Crystal & Space group & System & observed & Method & Volume [Å³ per atom] \\
\hline
ZrS3 & P21/m & - & - & HSE06+D3 & 21.1 \\
3R-NbS$_2$ & - & - & - & optB88-vdW & 19.9 \\
ordered Mg$_{0.5}$Cd$_{0.5}$ZnZr & Imma & - & - & HSEsol & 19.0 \\
ordered Mg$_{0.5}$Cd$_{0.5}$Te & P$\bar{4}$m2 & - & - & r2SCAN & 34.5 \\
MoN & P6$_3$/mmc & -1.2% isotropic strain within the (10$\bar{1}$0) plane & unstrained MoN (P63mc): volume 10.01 Å³/atom (diffraction) & PET-OMAD-S (machine-learned potential) & 9.7 \\
Pt$_4$Sb & I4/m & - & - & LDA & 16.0 \\
Ca$_2$MoCuN$_2$ & Pmmm & - & - & PET-OMat-S (machine-learned potential) & 16.6 \\
GaAl5N4P2 & P3m1 & at 3 GPa & - & PBEsol & 13.0 \\